{"formula": "Tm2S3", "sg": "P-62m", "xc": "r²SCAN", "remark": "4f levels left out", "computed least direct gap [eV]": 1.76}
{"formula": "calcite-type ScBO3", "sg": "R-3c", "xc": "HSE06", "computed least direct gap [eV]": 6.30}
{"formula": "alpha-Fe2O3", "sg": "R-3c", "xc": "HSE06", "computed least direct gap [eV]": 3.45, "lab value": "smallest direct gap = 2.58 eV (corundum, photoelectrochemical spectral response)"}
{"formula": "YMn3O5", "sg": "P3m1", "xc": "HSE06", "computed least direct gap [eV]": 1.62}
{"formula": "B2O3", "sg": "Cc", "xc": "HSE06", "computed least direct gap [eV]": 8.75}
{"formula": "In2Tc2O7", "sg": "Fd-3m", "xc": "HSE06", "computed least direct gap [eV]": 1.74}
{"formula": "Zn2HfGeO6", "sg": "P2_1/c", "xc": "HSE06", "computed least direct gap [eV]": 4.37, "density [g/cm³]": 6.32}
{"formula": "In3AsS6", "sg": "P-1", "xc": "r2SCAN+rVV10", "computed least direct gap [eV]": 1.29}
{"formula": "MgBe2H6", "sg": "C2/c", "xc": "r2SCANh", "computed least direct gap [eV]": 6.20, "density [g/cm³]": 0.99, "energy above competing phases [meV/atom]": 11}
{"formula": "BiVTcO6", "sg": "P1", "xc": "HSE06", "computed least direct gap [eV]": 2.70, "density [g/cm³]": 5.66, "energy above competing phases [meV/atom]": 135}
{"formula": "K3TlSc2S6", "sg": "C2/m", "xc": "HSE06", "computed least direct gap [eV]": 2.26, "density [g/cm³]": 3.51, "energy above competing phases [meV/atom]": 55}
{"formula": "Co2GeO5", "sg": "R32", "xc": "r2SCAN+U", "computed least direct gap [eV]": 2.70}
{"formula": "Al2Ge3N4", "sg": "Cmc2_1", "xc": "r²SCAN", "computed least direct gap [eV]": 1.19}
{"formula": "Sn2GeO6", "sg": "Pbcn", "xc": "r2SCAN+rVV10", "computed least direct gap [eV]": 2.37}
{"formula": "Mg2Ga2PN5", "sg": "Pc", "xc": "r2SCAN+rVV10", "computed least direct gap [eV]": 3.05}
{"formula": "Na2NiH6", "sg": "Fm-3m", "xc": "r2SCANh", "computed least direct gap [eV]": 4.85, "density [g/cm³]": 2.12, "energy above competing phases [meV/atom]": -33}
{"formula": "LiBr", "sg": "F-43m", "xc": "HSE06", "computed least direct gap [eV]": 6.17, "lab value": "LiBr (rock salt, Fm-3m): band gap = 7.6 eV (mostly low-temperature values)"}
{"formula": "BaSnRuO5", "sg": "R3m", "xc": "r²SCAN", "computed least direct gap [eV]": 0.09}
{"formula": "ScGaN2", "sg": "P3m1", "xc": "HSE06", "computed least direct gap [eV]": 3.71, "computed band gap with spin-orbit coupling [eV]": 3.70}
{"formula": "Li4IrO4", "sg": "I4/m", "xc": "HSE06", "computed least direct gap [eV]": 2.55}
{"formula": "perovskite LaInO3", "xc": "HSE06", "computed least direct gap [eV]": 4.34, "density [g/cm³]": 7.16, "energy above competing phases [meV/atom]": -15}
{"formula": "Cs2CoO3", "sg": "Cmce", "xc": "HSE06", "computed least direct gap [eV]": 3.09}
{"formula": "half-Heusler ScNiSb", "xc": "HSE06", "computed least direct gap [eV]": 1.55, "computed band gap with spin-orbit coupling [eV]": 0.35, "lab value": "band gap = 0.38 eV (Arrhenius fit of resistivity)"}
{"formula": "MnCH3PO3·H2O", "sg": "Pnma", "xc": "HSE06", "computed least direct gap [eV]": 5.20}
{"formula": "CsAgMoS4", "sg": "P2", "xc": "HSE06", "computed least direct gap [eV]": 1.98}
{"formula": "Zn7Be7Se10S4", "sg": "P3", "xc": "HSE06", "computed least direct gap [eV]": 3.81}
{"formula": "VSI", "sg": "P2_1/m", "xc": "HSE06", "computed least direct gap [eV]": 1.03}
{"formula": "WN2", "sg": "P2_1/c", "case": "no spin", "xc": "r²SCAN", "computed least direct gap [eV]": 0.53}
{"formula": "Li5InO4", "sg": "Pmmn", "xc": "HSE06", "computed least direct gap [eV]": 4.32}
{"formula": "Li2GeIrO6", "sg": "R3", "xc": "HSE06", "computed least direct gap [eV]": 1.92}
{"formula": "Au2MoO4", "sg": "C2/c", "xc": "r²SCAN", "computed least direct gap [eV]": 1.04}
{"formula": "CaBi2TeSe3", "sg": "R3m", "xc": "r²SCAN", "computed least direct gap [eV]": 0.93}